First-principles data

MACE-MPA-0 (machine-learned potential) run on B2 W0.5Mo0.5, at 6 GPa finished: V/N = 15.6 Å^3/atom
GFN1-xTB (tight binding) run on Co3NiSi4 [R3], +3% uniaxial strain along [1-100], other dimensions held finished: ΔE vs. the undeformed cell = 7.719 meV per atom, uniaxial tensile stress (negative in compression) = 6.468 GPa
PET-OMat-S (machine-learned potential) run on δ-tungsten mononitride [#187], -0.5% uniaxial strain along [1-100] finished: ΔE vs. the undeformed cell = 0.291 meV per atom, uniaxial tensile stress (negative in compression) = -2.181 GPa
PET-OMAD-S (machine-learned potential) run on B2LiZn [#187], at 6 GPa finished: V/N = 9.5 Å^3/atom
GGA-PBEsol run on AlGaO3 [#161], at 2.5 GPa finished: me* = 0.34 mₑ
GGA-PBEsol run on zirconium oxysulfide [#198], +1.5% biaxial strain in the (001) plane finished: D_calc = 4.977 g/cm3, average nearest-neighbour interatomic distance = 2.245 Å, shortest O nearest-neighbour distance = 2.078 Å, longest O–neighbour distance in the first coordination sphere = 2.092 Å, ε⊥ (normal to the (001) plane) = -1.530 % [observed: unstrained ZrOS (cubic, P213): density 4.87 g/cm³]
SevenNet-l3i5 (machine-learned potential) run on Ba2ZrTiO6 [P4/mmm] finished: V/N = 14.3 Å^3/atom
GGA-PBEsol run on FeLa2O6Sc [#123], at 3 GPa finished: lattice constant a = 3.912 Å, unit cell dimension c = 7.717 Å, D_calc = 6.672 g/cm3, average nearest-neighbour interatomic distance = 2.069 Å, mean bond length between the Fe site and its 6 nearest neighbours = 1.916 Å
MACE-MPA-0 (machine-learned potential) run on Lu2MgTa [#225] (remark: doubtful: the cell is unstable against strain in DFT) finished: shear modulus (VRH average) = 20.37 GPa, polycrystalline Young's modulus (Hill) = 54.74 GPa, elastic stiffness constant C11 = 66.06 GPa, elastic stiffness constant C12 = 54.58 GPa, elastic stiffness constant C44 = 44.06 GPa, Poisson's ratio (Voigt–Reuss–Hill average) = 0.344
GGA-PBEsol run on NiCrS2Br2, sheet (remark: doubtful) finished: workfunction = 5.59 eV
r2SCAN+D3(BJ) run on α-beryllium chloride, +2% biaxial strain in the (100) plane (remark: without LO-TO splitting) finished: highest Γ-point phonon frequency = 682 cm⁻¹
GGA-PBE run on stannite CZGSe [#121], at 4 GPa finished: V/N = 21.4 Å^3/atom [observed: Cu2ZnGeSe4 (I-42m) at ambient pressure: volume 21.73 Å³/atom (diffraction)]
B3LYP run on rubidium nickel chloride [#194] finished: maximum local spin moment = 1.635 Bohr magnetons [observed: ordered moment 1.2 μB (for Ni, neutron diffraction)]
revPBE+D3(BJ) run on bromellite (beryllia) finished: me* = 0.53 mₑ
GFN1-xTB (tight binding) run on ordered In0.75Ga0.25N [#6], +1% biaxial strain in the (010) plane finished: V/N = 16.3 Å^3/atom
PBE+U run on Eu12Co6Sn [Im-3] finished: V/N = 30.1 Å^3/atom